DFT results

formula & space group & system & functional & remark & result & experiment \\
\hline
monoclinic S₅SeZr₃ & Cm, No. 8 & - & rVV10 & - & lowest Γ-point phonon frequency excluding acoustic modes (imaginary reported as negative) 59.22 1/cm & - \\
cubic perovskite FeO₃Sr & - & under uniaxial strain of +4.5% in the [001] direction, other dimensions fixed & r²SCAN & without LO-TO splitting & highest-frequency Γ mode without LO–TO splitting 510 1/cm & unstrained FeO3Sr (cubic perovskite, Pm-3m): highest zone-centre phonon = 559 cm⁻¹ (300 K, far-infrared ellipsometry) \\
tetragonal BiTaTi₂ & P4/mmm, No. 123 & - & LDA & - & E_f -0.2 eV per atom & - \\
rhombohedral Ge₂Pb₂STe₃ & R3m, No. 160 & +1.2% (0001) biaxial strain & HSE06 & - & atomic volume 30 A^3/atom & - \\